First-principles data

GGA-PBE run on CN₃Zr₄ (Pm3̄m) finished: density of states N(E) averaged over approximately EF ± 0.2 eV = 0.298 states/eV per atom
revPBE run on PtRuSi₂Zr (I4̄m2) finished: density of states N(E) averaged over approximately EF ± 0.2 eV = 0.389 states/eV per atom
PW91 run on Si₄TiZr (Amm2), +2.4% (001) biaxial strain finished: density of states N(E) averaged over approximately EF ± 0.2 eV = 0.267 states/eV per atom
GGA-PBE run on BaMnSb₂ (I4/mmm), +2.4% (001) biaxial strain (remark: not the ground state) finished: density of states N(E) averaged over approximately EF ± 0.2 eV = 0.708 states/eV per atom, spin polarization ratio near the Fermi energy = -11.96 %, largest on-site spin moment = 3.779 Bohr magnetons, E(ε) − E(0) = 5.217 meV per atom, average of the two in-plane principal stresses (tension taken as positive) = 1.046 GPa [expt.: BaMnSb2 (I4/mmm): ordered moment = 3.95 μB (for Mn, at 4 K, by neutron diffraction, on a single crystal)]
PBE+D3(BJ) run on AlB₃P₄ (Imm2) finished: density of states N(E) averaged over approximately EF ± 0.2 eV = 0.053 states/eV per atom
AM05 run on Hg₂O (Pn3̄m) (remark: doubtful) finished: density of states N(E) averaged over approximately EF ± 0.2 eV = 0.334 states/eV per atom
GGA-PBE run on Hf₂MoN₄Ti (P4mm), pressure: 6 GPa finished: density of states N(E) averaged over approximately EF ± 0.2 eV = 0.477 states/eV per atom
GGA-PBEsol run on BiOsP (Pmn2₁) (remark: doubtful) finished: density of states N(E) averaged over approximately EF ± 0.2 eV = 0.146 states/eV per atom